Computed values

Within HSE06, CaInCl3 (R3m) is found to have an energy of formation of -1.9 eV per atom.

Within r²SCAN, zirconium titanate (Pmmm) is found to have an energy of formation of -3.5 eV per atom. When ZrTiO4 (orthorhombic alpha-PbO2 type, disordered, Pbcn) is measured, the formation enthalpy is -2015 kJ/mol, or -3.481 eV/atom (powder, 298 K, oxide-melt solution calorimetry with tabulated oxide enthalpies).